Calculated properties

| Crystal | Space group | System | measured | Theory | V/N [Å3/atom] |
|---|---|---|---|---|---|
| Y6ScInN8 | R-3m | - | - | DFT-PBEsol | 13.7 |
| AlGaIn2O4 | P-3m1, No. 164 | - | - | DFT-PBE | 12.7 |
| ordered Sc0.5Ga0.5N | Pmmn, No. 59 | - | - | DFT-PBE | 10.7 |
| NaCl-type HfC | - | - | - | DFT-PBE | 12.6 |
| Sn6S5Se | P2/m, No. 10 | - | - | SevenNet-0 (machine-learned potential) | 25.5 |
| Ni11CoO16 | P-4m2, No. 115 | - | - | PBE+U | 10.1 |
| ordered Ta0.125Nb0.875N | Pmm2, No. 25 | +4.5% uniaxial deformation along [010] | - | CHGNet 0.3.0 (machine-learned potential) | 11.0 |
| TlInCo4 | P-6m2, No. 187 | - | - | DFT (LDA) | 13.3 |
| HfSnSi2O8 | Cmmm | - | - | PET-MAD-S 1.6+D3(BJ) (machine-learned potential) | 9.9 |
| NiCoSi4 | R-3m, No. 166 | +1.5% uniaxial deformation along [0001] | - | DFT-PBEsol | 12.7 |
| PtK2C2 | P-3m1, No. 164 | +4.5% isotropic strain within the (11-20) plane | - | DFT-PBEsol | 24.5 |
| α-AgF2 | - | -3% uniaxial deformation along [100] | unstrained AgF2 (Pbca): volume 13.80 Å³/atom (diffraction) | rev-vdW-DF2 | 14.0 |
| AgNiAsCl | R3m | +1.5% biaxial strain in the (0001) plane | - | DFT-PBEsol | 17.7 |
| Sb2S3 | R-3m, No. 166 | - | Sb2S3 (Pnma): volume 24.38 Å³/atom (293 K, diffraction) | r2SCAN+D3(BJ) | 24.1 |
| antifluorite Ir2P | - | - | volume 14.19 Å³/atom (diffraction) | AM05 | 14.0 |
| ReTiCa2O6 | Fm-3m, No. 225 | - | - | DFT-PBEsol | 11.7 |
| Ru2NbZrSi2 | Pm, No. 6 | - | - | SCAN | 15.1 |
| SnGe2N4 | Imma, No. 74 | +0.75% isotropic strain within the (001) plane | - | DFT-PBE | 11.5 |
| PbCsI3 | P4/mbm, No. 127 | - | PbCsI3 (Pnma): volume 47.46 Å³/atom (295 K, diffraction) | DFT-PBEsol | 47.0 |
| PtPdSi | P42/mmc | - | - | DFT-PBE | 15.7 |
| Ti4Si3Ge | Fmmm | +1.2% uniaxial strain along [001] | - | DFT-r2SCAN | 14.9 |
| TiZrNi2O6 | R3, No. 146 | - | - | rigid-ion Morse (force field) | 11.0 |
| YLa3O6 | Cm, No. 8 | -2% isotropic strain within the (001) plane | - | DFT-PBEsol | 14.8 |
| ZrHf5N6 | P2/m, No. 10 | -1% uniaxial deformation along [010] | - | DFT-r2SCAN | 11.5 |